DFT results

Ti4CrAlC2 (P-6m2) by HSE -> average DOS within approximately ±0.2 eV of the Fermi level 0.357 states/eV per atom, spin polarization near the Fermi level 29.34 %, highest spin moment of any atom 3.300 Bohr magnetons
Pd4Au5 (010) (Immm), 8.5 Å thick by r²SCAN -> vacuum work function 4.87 eV
Ta3Nb3Pt2 (10-10) (R32), 6.3 Å thick by GGA-PBEsol -> γ_surf 2.78 J m-2
Sc3BiS6 (010) (P2_1/m), 3.8 Å thick by HSE -> E_vac − E_VBM 6.84 eV
ZrS (P4/nmm) by r²SCAN -> unit-cell edge length a 3.600 Å, lattice parameter c 5.553 Å [measured: a = 3.55, c = 6.31 Å (diffraction)]
TaPt (001) (Cmcm), 13.4 Å thick by GGA-PBEsol -> computed band-gap energy 0.00 eV [measured: bulk TaPt (phase not stated): band gap 0 eV (a metal, no gap)]
LaMnRuP2 (100) (I-4m2), 6.0 Å thick by GGA-PBEsol (remark: doubtful) -> average DOS within approximately ±0.2 eV of the Fermi level 0.723 states/eV per atom, spin polarization near the Fermi level -16.12 %, highest spin moment of any atom 2.303 Bohr magnetons
IrRh4 (R-3m), Co atom occupying a Rh lattice site (Co_Rh) (next to 3 Ir and 9 Rh), sublattice concentration 1/28 by GGA-PBEsol -> average DOS within approximately ±0.4 eV of the Fermi level 1.262 states/eV per atom, spin polarization near the Fermi level 0.58 %, cell spin magnetic moment 1.675 Bohr magnetons, highest spin moment of any atom 1.460 Bohr magnetons
ZnGeO3 (zinc metagermanate) (Pnma), Ag atom occupying a Ge lattice site (Ag_Ge), sublattice concentration 1/8 by GW (G₀W₀@r²SCAN) (remark: doubtful) -> computed widest band gap in the vicinity of the Fermi level 1.568 eV
HgZn2S3 (R3), neutral Zn on the Hg site (Zn_Hg) (site 1 of 2), 24-atom simulation cell, with respect to the elemental phases by r²SCAN -> formation energy E_f -1.63 eV
CsCuCdS2 (Cmme) by GGA-PBEsol -> Voigt–Reuss–Hill shear modulus 9.50 GPa, Hill-averaged Young's modulus 25.00 GPa, frequency of the highest optical mode at Γ in the computed cell 400.7 cm^-1, ν_VRH 0.316, aggregate compressional wave velocity V_P 2.721 km/s, polycrystalline shear wave velocity 1.412 km/s
La3Ag3In (P-1), neutral B interstitial, 28-atom cell, from the pure elements by r²SCAN -> formation energy E_f 0.50 eV